compound & space group & case & functional & result & measured \\
\hline
Cu$_4$MoO$_5$ & No. 215 & - & HSE06 & heat of formation -1.0 eV per atom & - \\
BaLa7SbAs5S2 & Pmma & - & r2SCAN+rVV10 & volume per atom 30 Å³/atom & - \\
K2BiSbTe4 & R-3m & - & r2SCAN & calculated E$_{gap}$ 1.0 eV & - \\
ErKS$_2$ & No. 166 & - & r2SCAN & volume per atom 25 Å³/atom & volume 25.17 Å³/atom (296 K, diffraction) \\
SrCoGa6 & P4/mmm & (101) surface, no spin & r2SCAN & workfunction 3.2 eV & - \\
In$_2$O$_5$V & No. 33 & - & r2SCAN+U & shear modulus 82 GPa; Young's modulus E 213 GPa & - \\
AgRbTe & No. 129 & - & HSE06+D3 & volume per atom 30 Å³/atom & - \\
La2Hf3Te2 & I4/mmm & - & r2SCAN & density ρ 9.04 g/cm³; E$_{hull}$ (compound itself excluded from the hull) 128 meV/atom; E$_{coh}$ 5.42 eV per atom; DOS at the Fermi level 0.60 per eV per atom & - \\
LaY(BO3)2 & R-3 & - & PBEsol ΔSCF, scaled to measurement & estimated lowest 4f→5d absorption energy of Ce³⁺ 3.78 eV & - \\
CdNd$_2$Te$_4$(310) surface & No. 227 & - & r2SCAN & surface energy σ 0.5 J m-2 & - \\
Al$_2$BaLa$_9$N$_8$ & No. 129 & - & r2SCAN & surface energy of the most stable facet and termination 0.30 J m-2; work function of the most stable termination of the lowest-energy surface 2.75 eV & - \\
LaCuO3 & R-3c & - & HSE06 & magnetic moment per atom 0.0 μB/atom & - \\
pyrite-type MgTe2 & Pa-3 & - & HSEsol & magnetic moment per atom 0.0 μB/atom & - \\
K$_2$O$_2$Zn & No. 72 & - & HSE06 & calculated E$_{gap}$ 3.7 eV & - \\
ordered Sn$_{0.025}$Ge$_{0.625}$Si$_{0.35}$(100) surface & No. 81 & - & r2SCAN & surface energy σ 1.3 J m-2 & - \\
PdSe$_4$SnTl$_2$ & No. 140 & - & HSE06 & calculated direct band gap 1.47 eV; calculated E$_{gap}$ with SO coupling 0.61 eV & - \\